Experimentally, ErCuSi (P63/mmc) has an ordered moment of 9.1 μB (for Er, neutron powder diffraction). We ran HSE06 on ErCuSi (#194) (remark: doubtful: the cells may be in different spin or electronic states, so their differences needn't come from the stated change) and found that its density of states within about 0.4 eV of the Fermi energy is 0.255 states/eV per atom, its spin polarisation near the Fermi level is 21.86 % and its highest spin moment of any atom is 3.030 μ_B. We ran HSE06 on Mo substituting for Ti in NiTi (#62) (sublattice concentration 1/16) and found that its density of states within about 0.4 eV of the Fermi energy is 0.534 states/eV per atom. When Cd substituting for Ga (site 1 of 2) in Cu₁₁Ga₃ (#6) (sublattice concentration 1/6) is calculated with HSEsol, the density of states within about 0.4 eV of the Fermi energy is 0.233 states/eV per atom. We ran PBEsol on Lu substituting for Y (15-fold site) in Y5Sn3 (P63/mcm) (1 in 20) and found that its density of states within about 0.4 eV of the Fermi energy is 0.691 states/eV per atom. We ran PBEsol on Mg6Y6Rh2Ag2ZnAu (P-6) and found that its density of states within about 0.4 eV of the Fermi energy is 0.743 states/eV per atom and its mixing energy relative to Mg₃Y₃RhAgZn and Mg₃Y₃RhAgAu in the P6̄ structure is 2.309 meV per atom. When Ni substituting for Ir in ZrIrP (#157) (sublattice concentration 1/9) is calculated with HSE06, the density of states within about 0.4 eV of the Fermi energy is 0.300 states/eV per atom. When a neutral C interstitial in Ti₂GaC (#166) (64-site supercell) is calculated with HSE06, the density of states within about 0.4 eV of the Fermi energy is 0.278 states/eV per atom. When F substituting for O in Cs3PtO4 (I4/mmm) (1 in 16) is calculated with PBEsol, the density of states within about 0.4 eV of the Fermi energy is 0.874 states/eV per atom. When Ge substituting for Ga in MoMnFeGa (#216) (sublattice concentration 1/8) is calculated with r2SCAN+rVV10, the density of states within about 0.4 eV of the Fermi energy is 0.324 states/eV per atom. When Y₃PdAl₅ (#157) is calculated with PBEsol, the density of states within about 0.4 eV of the Fermi energy is 0.351 states/eV per atom. When Y4In5Se3 (C2/m) is calculated with mBEEF, the density of states within about 0.4 eV of the Fermi energy is 0.384 states/eV per atom. We ran HSE06 on Hf2Ta4C5 (C2/m) and found that its density of states within about 0.4 eV of the Fermi energy is 0.231 states/eV per atom. We ran HSE06 on Al substituting for Fe in L12 FePd₃ (#221) (25% Al doping) and found that its density of states within about 0.4 eV of the Fermi energy is 0.428 states/eV per atom, its spin polarisation near the Fermi level is -35.15 %, its net magnetic moment of the simulation cell (spin only) is 13.89 μ_B and its highest spin moment of any atom is 3.846 μ_B. We ran PBEsol on In₃Se₂S₂ (#160) and found that its density of states within about 0.4 eV of the Fermi energy is 0.321 states/eV per atom. When TaAuZn₂ (#65) is calculated with PBEsol, the density of states within about 0.4 eV of the Fermi energy is 0.370 states/eV per atom, the G_Hill is 54.02 GPa, the modulus of elasticity (Hill average) is 145.6 GPa, the Poisson's ratio (Voigt–Reuss–Hill average) is 0.347, the v_L (polycrystal) is 4.106 km/s and the shear sound speed (polycrystalline) is 1.986 km/s. We ran HSE06 on a neutral vacancy on the Co sublattice in SrCo₃B₂ (#191) (36-site supercell) and found that its density of states within about 0.4 eV of the Fermi energy is 0.164 states/eV per atom. When a neutral Sb-on-Pd antisite defect (next to 2 Mg, 7 Pd and 3 Sb) in MgPd₄Sb (#12) (36-site supercell) is calculated with HSE06, the density of states within about 0.4 eV of the Fermi energy is 0.286 states/eV per atom. We ran r2SCAN-L on Co substituting for Pt in Fe3PtNi4 (I4/mmm) (1 in 4) and found that its density of states within about 0.4 eV of the Fermi energy is 0.699 states/eV per atom, its spin polarisation near the Fermi level is -57.27 %, its net magnetic moment of the simulation cell (spin only) is 47.52 μ_B and its highest spin moment of any atom is 2.861 μ_B. When a neutral Ti vacancy (next to 12 Fe and 4 Ti) in Ti3Fe8Al (R3m) (36-atom cell) is calculated with PBEsol (remark: doubtful), the density of states within about 0.4 eV of the Fermi energy is 0.915 states/eV per atom, the spin polarisation near the Fermi level is -2.08 %, the net magnetic moment of the simulation cell (spin only) is 31.38 μ_B and the highest spin moment of any atom is 1.646 μ_B. When Zn substituting for Ga (8-fold site) in Sr₂Pt₄PdGa₃ (#115) (sublattice concentration 1/12) is calculated with LDA, the density of states within about 0.4 eV of the Fermi energy is 0.421 states/eV per atom. When a neutral Ti vacancy (next to 1 Al, 12 Mn and 3 Ti) in Ti3Mn8Al (P3m1) (36-atom cell) is calculated with r²SCAN (remark: doubtful: a missing or small moment may come from starting with too little spin, or none), the density of states within about 0.4 eV of the Fermi energy is 1.023 states/eV per atom. We ran r2SCAN+rVV10 on Pd substituting for Pt (4-fold site) in Ca₂TiPt₃Si₄ (#21) (sublattice concentration 1/9) and found that its density of states within about 0.4 eV of the Fermi energy is 0.450 states/eV per atom. When Pb substituting for Ga in AuGa (#62) (sublattice concentration 1/16) is calculated with WC, the density of states within about 0.4 eV of the Fermi energy is 0.288 states/eV per atom. When a neutral vacancy on the Pd sublattice (site 2 of 2) in Pd₃AuTe₈ (#12) (36-site supercell) is calculated with r2SCAN+rVV10+SOC, the density of states within about 0.4 eV of the Fermi energy is 0.495 states/eV per atom.